Calculated properties

Ni₂Sn₃ in P3̄m1; DFT-HSE06; volume: 18.7 Å³ per atom
Lu₂N in P3̄m1, on the lattice of Y2N; r2SCAN+rVV10; density of states within about 0.2 eV of the Fermi level: 0.908 states/eV per atom; mean Fermi velocity: 2.943 10⁵ m/s
Cd2As3P in C2; DFT-PBEsol; volume: 23.9 Å³ per atom
ZrSi₃C₄ in R3m; DFT-PBEsol; hole mass (harmonic mean over directions): 0.701 m_e
Cu2In2S3O in Cm; DFT-r2SCAN; mean distance from O to its nearest neighbour: 1.878 Å; mean distance from S to its nearest neighbour: 2.101 Å
Cs2HgClBr3 in Immm; optB88-vdW; formation energy: -1.56 eV per atom
D022 VAl₃; AM05; density of states within about 0.2 eV of the Fermi level: 0.254 states/eV per atom; mean Fermi velocity: 2.002 10⁵ m/s
La2RhPd in P4/mmm; rSCAN (remark: doubtful); mean Fermi velocity: 5.184 10⁵ m/s
H₄NF-III, +4.5% shear strain between [110] and [001]; DFT-PBEsol; lowest optical phonon at the zone centre (negative if imaginary): 218.4 cm⁻¹
Sr2Sb2O7 in Imma, -2.4% biaxial strain in the (001) plane; DFT-r2SCAN; longest distance from O to its first shell of neighbours: 1.997 Å; strain normal to the (001) plane: 1.645 %
Si3C in P-3m1, +1% uniaxial strain along [11-20]; DFT-r2SCAN; lattice constant a: 3.407 Å; lattice constant c: 11.72 Å; density: 2.699 g/cm³; mean distance to the nearest neighbour: 2.023 Å; shortest distance from C to its first shell of neighbours: 1.913 Å; longest distance from C to its first shell of neighbours: 2.054 Å
Ba₂Ta₂O₇ in Cmcm, at 20 GPa; DFT-PBEsol (remark: without LO-TO splitting); highest zone-center phonon frequency: 930 cm⁻¹
Hf₄S₃Se₂Te₃ in P3m1; r2SCAN+rVV10; density: 7.191 g/cm³; mean distance to the nearest neighbour: 2.705 Å; lattice constant a: 3.683 Å; lattice constant c: 26.56 Å; mean distance from the Hf site to its 6 nearest neighbours: 2.721 Å
fluorite-type PtGa2 in Fm-3m; DFT-PBEsol; resistivity at 300 K: 11.3 μΩ cm [experiment: resistivity 19.05 μΩ cm (single crystal, 293 K, four-probe)]
Ba2ScTaO6 in P4/mmm; DFT-PBEsol (remark: doubtful); hole mass (harmonic mean over directions): 0.726 m_e
FeCoNi₂ in P4/mmm, -1% biaxial strain in the (001) plane; MACE-MPA-0 (machine-learned potential) (remark: without LO-TO splitting); highest zone-center phonon frequency: 271 cm⁻¹
Cs₂RbRhCl₆ in Fm3̄m, +3% shear strain between [110] and [001]; DFT-PBEsol; calculated smallest direct gap: 1.733 eV
delafossite CuAlO2 in R-3m, +3% biaxial strain in the (10-10) plane; DFT (LDA); static dielectric constant: 9.9 [experiment: unstrained CuAlO2 (R-3m): static permittivity 5.5 (single crystal, along c, polarized infrared reflectance)]
Zn₃CdSSeTe₂ in Cm; DFT-r2SCAN; volume: 26.1 Å³ per atom
Sr₄GeTeI₂ in P2/m, -1.5% uniaxial strain along [100]; DFT-r2SCAN; longest distance from I to its first shell of neighbours: 3.731 Å; mean transverse strain: 0.389 %
BaCaZnCd in F4̄3m, on the lattice of BaCaZnIn; DFT-r2SCAN; mean distance to the nearest neighbour: 3.458 Å; mean distance from the Cd site to its 8 nearest neighbours: 3.458 Å
ScHAt₂ in P6₃/mmc; HSE06+D3; density: 7.495 g/cm³; mean distance to the nearest neighbour: 2.647 Å; lattice constant a: 3.875 Å; lattice constant c: 15.88 Å; mean distance from the Sc site to its 3 nearest neighbours: 2.237 Å
VCo in Pm3̄m; DFT-HSE06; calculated band gap: 0.00 eV
Cr₂MoFe₆Si₃ in Immm; DFT-r2SCAN; volume: 11.2 Å³ per atom
Ta2W2Mo in I4mm, +3% uniaxial strain along [100]; SevenNet-l3i5 (machine-learned potential); lowest optical phonon at the zone centre (negative if imaginary): 81.56 cm⁻¹
BaSrMg4As4 in C2/m; WC (remark: doubtful); mean electron effective mass: 0.33 electron masses
V₂Al₅Zn in Cmmm; MACE-MPA-0 (machine-learned potential); elastic Debye temperature: 545.4 K
Nb₃Se in Pm3̄n; DFT-HSE06; density of states within about 0.2 eV of the Fermi level: 0.498 states/eV per atom
V₂MoRe in F4̄3m; PBEsol+SOC; density of states within about 0.2 eV of the Fermi level: 0.489 states/eV per atom
TiTaAlC in P6₃mc; HISS+SOC; volume: 13.8 Å³ per atom
Sr₂SnI₆ in C2/m; r2SCAN+D3(BJ); lowest optical phonon at the zone centre (negative if imaginary): 19.55 cm⁻¹
CsCO₃ in R3̄c; MS2; formation energy: -1.39 eV per atom